Computed values

Ta3NbC4 (R-3m) was studied in PET-MAD-S 1.6 (machine-learned potential), where its cell volume per atom equals 11 Å³/atom. niccolite (nickel arsenide) (+2.25% [11-20] uniaxial strain) was studied in PET-MAD-S 1.6 (machine-learned potential), where its E$_{strain}$ equals 3.155 meV per atom and its σ$_{uniaxial}$ (tensile > 0) equals 3.283 GPa. Within DFT-PBEsol, CrMoO$_6$ (P4mm) is found to have a ΔE$_f$ of -1.7 eV per atom. GeSSe (C2) was studied in PET-OMAD-S (machine-learned potential), where its cell volume per atom equals 20 Å³/atom. ordered Sn$_{0.25}$Ge$_{0.125}$Si$_{0.625}$ (P-42m) was studied in SCAN, where its computed smallest valence-to-conduction band gap at the same k-point equals 0.534 eV. In$_2$NiF$_4$ (I4/mmm) was studied in CHGNet 0.3.0 (machine-learned potential) (remark: not the ground state; doubtful: it relaxed to a cell whose proportions differ from the given one's by over 8%), where its cell volume per atom equals 16 Å³/atom. ordered Si$_{0.5}$Sn$_{0.5}$ (Cm) was studied in PET-OMAD-S (machine-learned potential), where its ΔE$_f$ equals 0.3 eV per atom. A nanosheet of HfVSe$_4$ (+4% in-plane biaxial strain) was studied in MACE-MPA-0 (machine-learned potential), where its E$_{strain}$ equals 21.28 meV per atom and its mean normal membrane stress (tension positive) equals 2.065 N/m. Ba2BiTaO6 (R-3) (+1% biaxial strain in the (0001) plane) was studied in DFT-PBEsol, where its E$_{strain}$ equals 2.100 meV per atom and its average in-plane normal stress (+ tensile, − compressive) equals 2.318 GPa. A nanosheet of VS$_2$ (vanadium disulfide) was studied in HSEsol, where its computed bandgap equals 1.2 eV. In experiments on unstrained In3PAs2 (alloy, F-43m), the band gap is 0.7 eV (0 K, transmission edge and photoluminescence). In$_3$PAs$_2$ (Pmm2) (biaxially strained by +2% in the (001) plane) was studied in DFT-HSE06, where its computed bandgap equals 0.4 eV. A sheet of Sn2SSe was studied in LAK, where its E$_{vac}$ − E$_{VBM}$ equals 4.5 eV.